Simulation summary

Formula, Space group, System, measured, Method, Remark, Result
Ga3InSb4, Cm, -, -, r²SCAN, -, formation energy from the elements -0.22 eV atom⁻¹
Al2NiRu2Ti, Cmmm, keeping the TiRu2RhAl2 lattice, -, r2SCAN+rVV10, -, DOS within ~0.2 eV of E_F 0.235 states/eV per atom
WSc2Ba3O9, P-3m1, -, -, r2SCAN+D3(BJ), -, effective mass of electrons 0.82 m0
MgCu5, Cmmm, on the lattice of MgNi5, -, r²SCAN, -, DOS within ~0.2 eV of E_F 0.283 states/eV per atom
ZrHfB4, Immm, -, -, optB86b-vdW, -, formation energy from the elements -1.06 eV atom⁻¹
HgP2, C2/m, -, -, PBEsol, without LO-TO splitting, ω_max(Γ) 458 cm^-1
AlIn2P2As, I-4m2, -0.8% biaxial strain parallel to (001), -, r²SCAN, -, ε_zz (z normal to the (001) plane) 0.853 %
Co2Mo, Immm, "+3% (001) biaxial strain, out-of-plane dimension fixed", -, BLYP, -, total magnetic moment per atom 0.45 Bohr magnetons per atom
Sn2Ir4Cu3, P-3m1, -, -, HISS, -, calculated electronic band gap 0.00 eV
Ag2InSb, R-3m, -, -, HSE06, doubtful: it relaxed to a cell whose proportions differ from the given one's by over 8%, mean atomic volume 22.4 A^3/atom
InZnSrSi2, Imm2, -, -, N12, -, formation energy from the elements -0.12 eV atom⁻¹
zinc selenide (ZnSe), R3m, keeping the ZnS lattice, "unstrained ZnSe (zinc blende, F-43m): highest zone-centre phonon 205 cm⁻¹ (powder, 300 K, Raman scattering)", PBEsol, without LO-TO splitting, ω_max(Γ) 291 cm^-1